DFT results

KPb12MoS14 (P1) by r²SCAN+rVV10 → average volume per atom 25.8 Å3/atom
Cd2TeS (P-4m2, #115) by HSE06 → calculated Eg 1.38 eV
SnSi7 (P63mc) by r²SCAN+rVV10 → crystal density 3.03 g/cm^3, formation energy with respect to competing phases 74 meV/atom, E_coh 4.57 eV/atom
TeS (P3121, #152), (10-10)-oriented surface by r²SCAN+rVV10 → ionization energy 5.19 eV
Li2MgSnSe4 (P212121, #19) by HSE06 → calculated smallest direct band-gap energy Eg,dir 2.46 eV, bandgap calculated with spin–orbit coupling (SOC) 2.34 eV; vs experiment: Li2MgSnSe4 (orthorhombic diamond-like, Pmn21): band gap = 2.62 eV (powder, 300 K, UV-vis-NIR diffuse reflectance); Li2MgSnSe4 (orthorhombic): band gap = 2.62 eV
calciborite (CaB2O4) (Pccn) by r2SCAN → E_form -2.93 eV/atom; vs experiment: CaB2O4 (Pbcn): formation enthalpy = -2031 kJ/mol (298 K)
GeSi7C8 (P3m1, #156) by G0W0 with spin-orbit coupling → calculated Eg 3.52 eV
Zn2Sc3In5Sn2O18 (P3), (10-10) surface by r2SCAN → E_surf 1.58 J m⁻²
alpha-tetraselenium tetranitride, (11-2)-oriented surface by r²SCAN+rVV10 → E_surf 0.22 J m⁻²
Ca6Dy4As6S3 (C2/m, #12) by r2SCAN → average volume per atom 26.2 Å3/atom
lutetium orthovanadate (LuVO4) (Cmcm, #63) by r2SCAN → bulk elastic modulus 81 GPa; vs experiment: LuVO4 (I41/amd): bulk modulus = 147 GPa (powder, high-pressure X-ray diffraction in methanol-ethanol)
Ni7AlP (Pmmm, #47) by LDA → shear modulus of elasticity 95 GPa, Young modulus 251 GPa
Ga2Te2S (Cc, #9) by r²SCAN+rVV10 → average volume per atom 28.4 Å3/atom
LiCuAl2S4 (P21, #4) by r2SCAN → magnetic moment per atom 0.00 μB per atom
Sr3LaAs2Te (C2) by r2SCAN → magnetic moment per atom 0.00 μB per atom
Tl3NbS4 (Pnma, #62) by r²SCAN+rVV10 → bulk elastic modulus 20 GPa
Ac2CuO4 (Pbcm) by r2SCAN → E_form -2.81 eV/atom
Zr9N10 (P63/mmc) by r2SCAN → shear modulus of elasticity 131 GPa, Young modulus 331 GPa
K5H(CN2)2 (P4/ncc) by r²SCAN+rVV10 → average volume per atom 18.3 Å3/atom; vs experiment: volume = 19.01 Å³/atom (293 K, diffraction)
V3OsBe8 (P3m1, #156) by r2SCAN → E_form -0.39 eV/atom
cadmium pyroniobate (Cd2Nb2O7) (I-42d, #122), (112)-oriented surface by r2SCAN (remark: may be polar) → E_surf 1.13 J m⁻²
Ru7RhPt2 (R3m, #160) by r2SCAN → bulk elastic modulus 314 GPa
Ca3C3Se (P-6m2, #187) by B3LYP → E_form -0.78 eV/atom
ditantalum nitride (Ta2N) (P-31m, #162), (0001)-oriented surface by r2SCAN → E_surf 2.82 J m⁻²
Sc2Hf2ZrSi3 (Cmcm, #63), (011)-oriented surface by r2SCAN → workfunction 3.66 eV
MgSnO3 (Ibca) by HSE06 → magnetic moment per atom 0.00 μB per atom
SrLa2Rh4As4 (Pmmm, #47) by r2SCAN → average volume per atom 20.5 Å3/atom
Ge(CN2)2 (P-4n2, #118) by r2SCAN → crystal density 2.21 g/cm^3, formation energy with respect to competing phases 266 meV/atom, E_coh 5.24 eV/atom
Sc2GaAlTe6 (Pmn21, #31) by r2SCAN → shear modulus of elasticity 15 GPa, Young modulus 37 GPa
Pd3Tl (Pmm2) by r2SCAN → E_form -0.20 eV/atom
GaTi3O8 (P-1) by r²SCAN+U → bulk elastic modulus 210 GPa
Y4Ge3 (I-43d, #220) by r2SCAN → crystal density 5.50 g/cm^3, formation energy with respect to competing phases -33 meV/atom, E_coh 5.03 eV/atom, density of states at the Fermi energy 0.05 per eV per atom